{"formula": "NaBC", "sg": "R3m", "xc": "hybrid DFT (HSE06)", "computed least direct gap [eV]": 1.12}
{"formula": "LaAgTiO4", "sg": "P4/nmm", "xc": "DFT (r2SCAN)", "volume [Å³ per atom]": 13.3, "experiment": "volume 13.31 Å³/atom (diffraction)"}